Computed values

With r2SCAN, we obtain for ordered Sc<sub>0.8</sub>In<sub>0.2</sub>N (space group Immm, no. 71) (remark: doubtful) an average κ<sub>L</sub> at 300 K of 15.68 W/(m K) and an average κ<sub>L</sub> at 300 K (isotopically pure) of 15.69 W/(m K). With PBEsol, we obtain for Au<sub>3</sub>Cu<sub>2</sub>In (space group P-6m2, no. 187) a bulk modulus B<sub>0</sub> of 138 GPa. With r2SCAN, we obtain for CdTi<sub>2</sub> (space group P6<sub>3</sub>/mmc, no. 194) a total magnetic moment per atom of 0.7 μB per atom. Calculations on Cl<sub>6</sub>Na<sub>2</sub>PbSr (space group R3, no. 146) (+1.12% shear strain between [11-20] and [1-100]) with r2SCAN yield a lowest optical phonon frequency at Γ (imaginary shown as negative) of 62.52 cm^-1, a mean clamped-ion dielectric constant of 2.853 and a n<sub>∞</sub> (orientational average) of 1.689. With PBEsol+SOC, we obtain for CaMnF6 (space group R-3) a total magnetic moment per atom of 0.4 μB per atom. With r2SCAN, we obtain for Ge<sub>2</sub>Re<sub>3</sub>Sn (space group P6/mmm, no. 191) a ρ of 12.58 g/cc, a ⟨d<sub>NN</sub>⟩ of 2.640 Å, an a-axis length of 5.478 Å, a c-axis lattice parameter of 4.177 Å and a mean Re-site bond distance (CN = 10) of 2.691 Å. Calculations on gallium orthophosphate (GaPO<sub>4</sub>) (space group I-4, no. 82) (+1% uniaxial strain along [110]) with PBEsol yield a volume per atom of 15 Å^3/atom. Experimentally, unstrained GaPO4 (P3121) has a volume of 12.74 Å³/atom (293 K, diffraction). With LDA, we obtain for MoPt2-type Pt<sub>2</sub>V (space group Immm, no. 71) (-1.5% biaxial strain in the (010) plane) a density of electronic states g(E) within roughly 0.2 eV on either side of the Fermi level of 0.666 states/eV per atom and a mean carrier speed at the Fermi energy of 4.866 10⁵ m/s. Calculations on MgS<sub>3</sub>Zn<sub>2</sub> (space group P3m1, no. 156) (-0.5% biaxial strain in the (0001) plane) with PET-OMat-S (machine-learned potential) yield a volume per atom of 21 Å^3/atom. With LDA, we obtain for NbO<sub>4</sub>Rh (space group Cmmm, no. 65) a volume per atom of 11 Å^3/atom. With PBEsol, we obtain for AuLiP<sub>2</sub> (space group Cm, no. 8) a volume per atom of 18 Å^3/atom. With HSE06, we obtain for NbPt (space group P4/mmm, no. 123) a Debye temperature Θ<sub>D</sub> from the average sound velocity of 395.8 K. With PET-OMat-S (machine-learned potential), we obtain for Ir2Si (space group Fm-3m) a volume per atom of 15 Å^3/atom. Calculations on 4H-tin(IV) sulfide (space group P6<sub>3</sub>mc, no. 186) with rev-vdW-DF2 yield a lowest optical phonon frequency at Γ (imaginary shown as negative) of 28.75 cm^-1, an average κ<sub>L</sub> at 300 K of 8.971 W/(m K), a lattice thermal conductivity κ<sub>⊥</sub> (normal to c) at 300 K of 12.53 W/(m K), a phonon thermal conductivity along the c-axis at 300 K of 1.860 W/(m K) and an average κ<sub>L</sub> at 300 K (isotopically pure) of 9.148 W/(m K). In the lab, SnS2 (P-3m1) shows a thermal conductivity of 3.45 W/(m K) (nanostructure, 16 nm, in the basal plane, 295 K, microfabricated thermoelectric measurement platform). Calculations on Co<sub>2</sub>GaHf (space group P4/mmm, no. 123) (+3% biaxial strain in the (001) plane) with r2SCAN (remark: doubtful: the cells may be in different spin or electronic states, so their differences needn't come from the stated change) yield a ΔE vs. the undeformed cell of -47.70 meV atom⁻¹. Calculations on AlAsGa<sub>2</sub>Te<sub>3</sub> (space group Cm, no. 8) with PBEsol yield a Debye temperature Θ<sub>D</sub> from the average sound velocity of 234.3 K.